[DFT (PBEsol)] CaMn2SnO6 [R3], Cd substituting for Mn (site 2 of 2), 1 in 8: total spin magnetic moment of the cell = 27 μB, maximum spin magnetic moment on a single atom = 3.857 μB
[r2SCAN meta-GGA] MoSi2-type Ti2Pd [I4/mmm], Re substituting for Pd, 1 in 9: density of states N(E) averaged over approximately E_F ± 0.4 eV = 0.707 states/eV per atom
[r2SCAN meta-GGA] tantalum diarsenide [C2/m], Va_As[0] defect (6-fold site), Ta-rich environment, 36 atoms per supercell: defect formation energy = 2.05 eV
[optB88-vdW] Pd2BaSb2 [P4/nmm]: density of states N(E) averaged over approximately E_F ± 0.4 eV = 0.519 states/eV per atom
[r2SCAN-L] Cr3Si-type PtTi3: volume per atom = 16.0 Å3/atom [measured: volume = 15.91 Å³/atom (diffraction)]
[MACE-MPA-0 (machine-learned potential)] Cu4Co3 [R3m]: formation energy from the elements = 0.07 eV atom⁻¹
[AM05] ordered Ba0.5Ca0.5CuSi [P-3m1], Sb_Si defect, 1-in-8 replacement (remark: doubtful: it includes the strain energy of another functional's geometry): substitutional energy = -0.82 eV
[r2SCAN meta-GGA] In2GaAsSb2 [P-4m2]: a = 4.432 Å, lattice parameter c = 18.83 Å
[DFT (PBEsol)] GaCdCuS3 [Cm]: volume per atom = 20.2 Å3/atom
[DFT (PBEsol)] MnTi4Se8 [I-4m2]: density of states N(E) averaged over approximately E_F ± 0.4 eV = 0.645 states/eV per atom, spin polarisation in the vicinity of the Fermi level = 27.56 %, maximum spin magnetic moment on a single atom = 3.929 μB
[r2SCAN+SOC] Ta15W [Pm-3m], Zr substituting for Ta (site 1 of 4), 1 in 30: density of states N(E) averaged over approximately E_F ± 0.4 eV = 1.250 states/eV per atom
[HSE06 hybrid DFT] ordered ZnS0.125Se0.125Te0.75 [Pmm2], Va_Te[0] defect (site 2 of 3), supercell size: 32 atoms, reference: pure elements (remark: doubtful: it includes the strain energy of another functional's geometry): defect formation energy = 3.17 eV
[SevenNet-l3i5 (machine-learned potential)] Zr2TaMoC4 [R3m], (11-20) surface, 8.0 Å film: γ_surf = 2.55 J m⁻²
[DFT (PBEsol)] Bi2Sn4P [R-3m]: K_0 = 49 GPa
[MVS] tin sesquioxide [R-3]: optical transition energy (median) = 6.452 eV
[HSE06 hybrid DFT] Sr2BaTe3 [C2/c]: K_0 = 33 GPa
[SCAN+rVV10] kesterite-type ZnCu2GeTe4, Ta_Cu defect (site 2 of 2), 1-in-8 replacement (remark: doubtful: the moment doesn't fit the electron count, so bands are partly filled on this k-mesh): total spin magnetic moment of the cell = 0.700 μB, maximum spin magnetic moment on a single atom = 0.485 μB
[DFT (PBEsol)] AgPd3 [Cmmm], Ag_Pd[0] defect (next to 2 Ag and 10 Pd), Ag-rich environment, 32 atoms per supercell: defect formation energy = -0.05 eV
[r2SCAN meta-GGA] Al2NiPt [I-4m2], Va_Pt[0] defect, simulation box of 36 atoms: density of states N(E) averaged over approximately E_F ± 0.4 eV = 0.265 states/eV per atom
[DFT (PBEsol)] GaCo3Mg2, (10-10)-oriented film, with a thickness of about 8 Å, orientation given in the ordered crystal's own axes: a = 4.869 Å, lattice parameter b = 7.843 Å, mean nearest-neighbor separation = 2.448 Å, thickness d from the bottommost to the topmost atom = 7.086 Å
[r2SCAN meta-GGA] Ba2ScTiO6 [Fm-3m], neutral Ba vacancy, 30-atom cell: average displacement of first-nearest-neighbor atoms away from the defect site = 0.037 Å, max. displacement of host atoms = 0.071 Å
[r2SCAN meta-GGA] Ti2VO6 [Pnnm], (100) surface, 9.3 Å film: ionization potential = 5.22 eV
[SevenNet-0 (machine-learned potential)] BiZn2SbO6 [R-3], N_O defect, 1-in-18 replacement: substitutional energy = 3.77 eV
[r2SCAN meta-GGA] 6H-barium ruthenate, Cl_O defect (site 1 of 2), 1-in-18 replacement: a = 5.767 Å, lattice parameter c = 14.24 Å, avg. dopant–NN distance (2 neighbors) = 2.394 Å, ΔV_atom/V_atom = 3.383 %